Calculated properties

r2SCAN run on defect chalcopyrite HgGa₂S₄ finished: formation energy = -0.7 eV per atom
vdW-DF3-opt2 run on Heusler Co₂FeGa finished: lattice constant a = 5.676 Å; vs measured: a = 5.751 Å (powder X-ray diffraction)